At the DFT-PBEsol level, chalcopyrite MgSiAs2 [I-42d] (-4.5% biaxial strain in the (100) plane) shows a theoretical Eg of 0.75 eV. Experimentally, unstrained MgSiAs2 (I-42d) has a band gap of 1.83 eV.

According to DFT-r2SCAN, Ge5C7 [#8] (-3.6% (001) biaxial strain, out-of-plane dimension fixed) has a theoretical Eg of 0.00 eV.